Simulation summary

r2SCAN run on Ti3TaN in C2/m finished: energy of formation = -0.80 eV/atom
r2SCAN run on HfTa3C2As2 in P3m1 finished: energy of formation = -0.80 eV/atom
r²SCAN+rVV10 run on Fr2EuH4 in I4/mmm finished: energy of formation = -0.39 eV/atom
r2SCAN run on ScNi4Zn2 in I4/mmm finished: energy of formation = -0.26 eV/atom
r2SCAN run on Sr2Ca5Ag2 in Cmce finished: energy of formation = -0.13 eV/atom
r2SCAN run on CmHPo in P-6m2 finished: energy of formation = -1.04 eV/atom
r2SCAN run on Li4TaO5 in I4/m finished: energy of formation = -2.38 eV/atom
r2SCAN run on Ca2La2Rh3 in R-3m finished: energy of formation = -0.55 eV/atom
r2SCAN run on ScRhCu4 in F-43m finished: energy of formation = -0.28 eV/atom
r2SCAN run on Zr2Al3 in P4/m finished: energy of formation = -0.52 eV/atom; vs experiment: Zr2Al3 (Fdd2): formation enthalpy = -270 kJ/mol (Knudsen effusion)
r2SCAN run on RbAu(SeO4)2 in P-1 finished: energy of formation = -0.78 eV/atom
r2SCAN run on CsTlGeO4 in P21/m finished: energy of formation = -1.46 eV/atom